Calculated properties

With DFT (r2SCAN), we obtain for Hf3N4 (R-3m) an atomic volume of 11.9 A^3/atom. In the lab, Hf3N4 (I-43d) shows a volume of 10.75 Å³/atom (diffraction). With DFT (PBEsol), we obtain for tetragonal CaLaNi (No. 107) an atomic volume of 26.4 A^3/atom. Calculations on trigonal HfTi3Si2C6 (No. 156) (-1.5% biaxial strain in the (0001) plane) with DFT (PBEsol) yield an atomic volume of 12.2 A^3/atom. With DFT (LDA), we obtain for orthorhombic Ag2Au2TeSe (No. 35) an atomic volume of 23.3 A^3/atom. With MACE-MPA-0 (machine-learned potential), we obtain for D022 VNi3 (No. 139) an atomic volume of 11.3 A^3/atom. Experiment gives it a volume of 11.31 Å³/atom (diffraction). Calculations on TaCoNi (Imma) with revTPSS yield an atomic volume of 12.3 A^3/atom. Calculations on rhombohedral Ti2Os3P2 (No. 160) with r2SCAN-L yield an atomic volume of 14.7 A^3/atom. With HSE06+D3(BJ), we obtain for LuBrI2 (P21/m) (+0.75% biaxial strain in the (010) plane) an atomic volume of 34.6 A^3/atom. With MACE-MPA-0 (machine-learned potential), we obtain for orthorhombic TiGeO4 (No. 65) an atomic volume of 10.2 A^3/atom. With DFT (PBEsol), we obtain for CsLiSnBr4Cl2 (C2) an atomic volume of 34.8 A^3/atom. Calculations on tetragonal CaIr2SiP (No. 107) with HISS yield an atomic volume of 15.8 A^3/atom. Calculations on tetragonal ordered SrS0.5Te0.5 (No. 123) with hybrid DFT (HSE06) yield an atomic volume of 32.9 A^3/atom. Calculations on tetragonal CaLa2Zn (No. 123) with rVV10+U yield an atomic volume of 33.1 A^3/atom. Calculations on monoclinic NbOBr2 (No. 5) with r2SCAN+D3(BJ) yield an atomic volume of 23.0 A^3/atom. Calculations on Bi3AsSe6 (R3m) (-1% biaxial strain in the (0001) plane) with DFT (LDA) yield an atomic volume of 25.5 A^3/atom. Calculations on orthorhombic TaVMo2 (No. 65) with r2SCAN+D3(BJ)-ATM yield an atomic volume of 15.4 A^3/atom.